{"formula": "HfTa7SbTeO25", "sg": "Amm2", "xc": "hybrid DFT (HSE06)", "magnetic moment [μB per atom]": 0.00}
{"formula": "Cd3SiP2S2", "sg": "P-4m2", "xc": "DFT (r2SCAN)", "magnetic moment [μB per atom]": 0.00}
{"formula": "scandium sulfide ScS2", "sg": "R3m", "xc": "rev-vdW-DF2", "largest atomic moment [μB]": 0.23, "magnetisation [T]": 0.00, "lead of parallel spins over the best other order [meV per magnetic atom]": -10}
{"formula": "Sc2O2S", "sg": "P63/mmc", "xc": "DFT (r2SCAN)", "calculated least direct gap [eV]": 3.13}
{"formula": "calcium niobium oxide CaNbO3", "sg": "Pnma", "xc": "r²SCAN+rVV10", "bulk modulus [GPa]": 183}
{"formula": "platinum tin oxide Pt2SnO6", "sg": "C2/m", "case": "(001) facet", "xc": "DFT (r2SCAN)", "surface energy [J/m²]": 0.46}
{"formula": "lutetium nickel carbide Lu3NiC4", "sg": "Immm", "xc": "DFT (r2SCAN)", "density [g/cm³]": 10.50, "energy above competing phases [meV/atom]": 93, "cohesive energy [eV/atom]": 6.39, "states at Fermi level [per eV per atom]": 0.23}
{"formula": "huntite CaMg3(CO3)4", "experiment": "volume 10.19 Å³/atom (diffraction)", "xc": "DFT (r2SCAN)", "volume [Å³ per atom]": 10.1}
{"formula": "titanium tantalum nitride Ti3TaN4", "sg": "Pm-3m", "xc": "the Boltzmann equation for a metal (r²SCAN, scaled by Ziman's formula, with PBEsol's spin-orbit correction)", "phonon-limited resistivity at 77 K by Ziman's formula in r2SCAN, with any correction for spin-orbit coupling [μΩ cm]": 2.96}
{"formula": "Bi9Sb4As3", "sg": "R-3m", "xc": "r²SCAN+rVV10", "shear modulus [GPa]": 36, "Young's modulus [GPa]": 90}
{"formula": "Ho6WN6F6", "sg": "R-3", "xc": "DFT (r2SCAN)", "remark": "4f moments left out", "magnetic moment [μB per atom]": 0.00}
{"formula": "Na8InGa17(N3)8N18", "sg": "Pm", "xc": "hybrid DFT (HSE06)", "calculated least direct gap [eV]": 2.81}